DFT results

Sr3LaRuZnO8 in Amm2 by r2SCAN → volume 13.9 Å³/atom
La2O3 in Pnma by MACE-MPA-0 (machine-learned potential) → volume 16.0 Å³/atom [lab value: La2O3 (Ia-3): volume = 18.62 Å³/atom (diffraction)]
InSbTe2S in Cm by rVV10 → volume 30.9 Å³/atom
Zn2Si2PSb3 in C2 by HSE06 → volume 25.1 Å³/atom
Ru2RhCo2Al5 in Pm by PBEsol → volume 12.5 Å³/atom
CuBC4N4 in P-43m by revTPSS → volume 16.1 Å³/atom
ZrFe2Sn in Fm-3m by PBEsol → volume 14.6 Å³/atom
Cs2ClF in P4/mmm by LDA → volume 32.8 Å³/atom
RuRh4Ni in Pm by r2SCAN → volume 13.3 Å³/atom
LiSnBr3 in R3c by PET-OMAD-S (machine-learned potential) → volume 28.3 Å³/atom
SnGe4S3Te2 in I4mm by PET-MAD-S 1.6 (machine-learned potential) → volume 24.7 Å³/atom
Pt7Au2 in P-31m by r2SCAN → volume 15.8 Å³/atom
CdCl2 in Fdd2 by PET-MAD-S 1.6 (machine-learned potential) (remark: doubtful: it relaxed to a cell whose proportions differ from the given one's by over 8%) → volume 29.3 Å³/atom [lab value: CdCl2 (R-3m): volume = 24.94 Å³/atom (diffraction)]
Cs2CaI2Cl2 in I4/mmm by PBEsol → volume 44.9 Å³/atom
Ta3Nb3B8 in P-1 by PET-MAD-S 1.6 (machine-learned potential) → volume 10.4 Å³/atom
BiSb3S2Se4 in Pm by r2SCAN+D3(BJ) → volume 27.1 Å³/atom
PdAu4In in P-1 by PET-OMat-S (machine-learned potential) → volume 18.0 Å³/atom
CoV2S4 in C2/m by PET-OMat-S (machine-learned potential) → volume 14.4 Å³/atom
Tl2RuCl2Br4 in C2/m by r2SCAN → volume 29.2 Å³/atom
VSnO4 in Cmmm by PBEsol+U → volume 11.1 Å³/atom
SrYPd2 in Pm by r2SCAN → volume 24.7 Å³/atom
Ga2Al6N6AsP in Cm by PBEsol → volume 12.9 Å³/atom
SrCaMg8Ge6 in I4/mmm by PBEsol → volume 22.1 Å³/atom
Sc4BiSe3 in I4/mmm by PBEsol → volume 21.4 Å³/atom